Simulation summary

Task: estimate the PBEsol result for the (110) surface of galena (PbS) [Fm-3m] (12.5 Å film).
Answer: E_vac − E_VBM 4.57 eV
Experimentally, PbS (Fm-3m) has an ionisation energy of 5 eV (photoemission threshold).

Q: What does HSE06@PBE give for the (1 1 0) zinc-blende GaP surface [F-43m] (t_film = 11.5 Å)?
A: The E_vac − E_VBM is 5.75 eV.
When it is measured, the ionisation energy is 6.01 eV ((110) face).

Task: estimate the LDA result for the (0001) surface of hexagonal Gd2O3 [P-3m1] (17.3 Å film).
Answer: E_vac − E_VBM 6.05 eV

Q: What does HSE06 give for the (1 1 0) Pb4SSe3 surface [P4/mmm] (t_film = 15.1 Å)?
A: The E_vac − E_VBM is 4.65 eV.